Calculated properties

When the (001) surface of YScN2 in I41/amd (11.6 Å film) is calculated with HSE06, the theoretical min. direct gap is 1.076 eV.
We ran HSE06 on Cu2CrS4 in P-42m and found that its theoretical min. direct gap is 1.293 eV.
We ran LDA on TlHCl2 in P21/m and found that its theoretical min. direct gap is 3.291 eV.
When a (10-10)-oriented slab of cadmium(II) selenide (CdSe) (about 11 Å thick) is calculated with HSE06@PBE, the theoretical min. direct gap is 1.935 eV.
When an Ag2CdGeS4(100) slab in I-42m (11.2 Å film) is calculated with HSE12, the theoretical min. direct gap is 2.489 eV. Measurements on bulk Ag2CdGeS4 (orthorhombic, Pna2_1, Pna21) find a band gap of 2.32 eV.
When a free-standing 2D crystal of Ta2W2MoS10 in Cm (1 layer) is calculated with N12, the theoretical min. direct gap is 0.310 eV.
We ran PBEsol on the (100) surface of AgCuIn2Te4 in I-42m (15.8 Å film) and found that its theoretical min. direct gap is 0.172 eV.
When Ag3AuSe2 in R32 is calculated with HSE06 (remark: doubtful), the theoretical min. direct gap is 1.218 eV. In experiments on Ag3AuSe2 (I4132), the band gap is 0.9 eV (powder, diffuse reflectance).
We ran r2SCAN+D3(BJ) on a free-standing 2D crystal of In2SSeTe in Cm (1 layer) (remark: doubtful: the gap is so narrow that the bands may be crossed or inverted) and found that its theoretical min. direct gap is 0.129 eV.
We ran HSE06 on ordered Cd0.75Hg0.25O in Pmn21 and found that its theoretical min. direct gap is 0.605 eV.
When the (10-10) surface plane of tristrontium diphosphide (Sr3P2) in P-3m1 (8.8 Å film) is calculated with HSE06, the theoretical min. direct gap is 0.306 eV.
When a LiC2HO2(010) slab in P-1 (9.4 Å film) is calculated with HSE06@PBE, the theoretical min. direct gap is 4.497 eV.